{"compound": "ZnSnCTe", "space_group": "R3m", "system": "(11-20) surface, 7.6 Å film", "method": "PBEsol", "ionization potential (IP) [eV]": 4.8}
{"compound": "GaTe", "space_group": "R3m", "system": "2D slab, 3 monolayers", "method": "LDA", "remark": "doubtful", "ionization potential (IP) [eV]": 4.9, "expt.": "GaTe (C2/m): ionisation energy = 4.95 eV"}
{"compound": "SnGe2Te3(010) surface", "space_group": "Cm", "system": "8.5 Å thin film", "method": "PBEsol", "ionization potential (IP) [eV]": 4.5}
{"compound": "ordered W0.5Mo0.5S1.5Te0.5", "space_group": "Pm", "system": "2D slab, number of layers: 1", "method": "rev-vdW-DF2", "remark": "doubtful", "ionization potential (IP) [eV]": 6.1}
{"compound": "Pb3Sn2SSe4(11-20) surface", "space_group": "R3m", "system": "8.5 Å thin film", "method": "r2SCAN", "ionization potential (IP) [eV]": 4.6}
{"compound": "3R-MoSe2", "system": "2D slab, 2 monolayers", "method": "HSEsol", "remark": "doubtful", "ionization potential (IP) [eV]": 5.5}
{"compound": "w-BN(10-10) surface", "system": "4.4 Å thin film", "method": "PBEsol", "ionization potential (IP) [eV]": 5.7}
{"compound": "PbCdSeTe(11-20) surface", "space_group": "R3m", "system": "6.5 Å thin film", "method": "PBE", "ionization potential (IP) [eV]": 5.0}
{"compound": "corundum-type In2S3(0001) surface", "system": "6.0 Å thin film", "method": "PBE", "ionization potential (IP) [eV]": 5.9}
{"compound": "chalcopyrite CuInSe2(110) surface", "space_group": "I-42d", "system": "6.1 Å thin film", "method": "PBEsol", "ionization potential (IP) [eV]": 5.2, "expt.": "CuInSe2 (I-42d): ionisation energy = 5.65 eV (single crystal, (011) face, photoelectron spectroscopy)"}
{"compound": "PbSnS2(100) surface", "space_group": "C2/m", "system": "8.2 Å thin film", "method": "PBE", "ionization potential (IP) [eV]": 4.6}
{"compound": "Ga3AlAs4", "space_group": "P3m1", "system": "(11-20) surface, 10.0 Å film", "method": "PBEsol", "ionization potential (IP) [eV]": 5.2}